Simulation summary

At the HSE06+D3(BJ) level, Zr3Sn2S5Se5 (space group P3m1, No. 156) shows a volume of 23 Å³ per atom. According to MACE-MPA-0 (machine-learned potential), InSbO3 (space group R3m, No. 160) (at 1.5 GPa) has a volume of 16 Å³ per atom. According to M06-SX, TaNb3Co4Si4 (space group P-43m, No. 215) has a volume of 14 Å³ per atom. According to rev-vdW-DF2, Cs2AgBiCl6 double perovskite (space group Fm-3m, No. 225) (-0.8% biaxial strain in the (001) plane) has a volume of 32 Å³ per atom. In the lab, unstrained Cs2AgBiCl6 (Fm-3m) shows a volume of 31.43 Å³/atom (293 K, diffraction). At the DFT-PBEsol level, SrCaCl2 (space group R-3m, No. 166) shows a volume of 36 Å³ per atom. According to HISS, CuSn4 (space group Ccce) (-1% uniaxial strain along [010]) has a volume of 24 Å³ per atom. According to DFT-HSE06, Zn2GaAl (space group C2/m) has a volume of 16 Å³ per atom. According to PET-OMat-S (machine-learned potential), B4P3Sb (space group P3m1) (-0.5% uniaxial strain along [1-100]) has a volume of 13 Å³ per atom.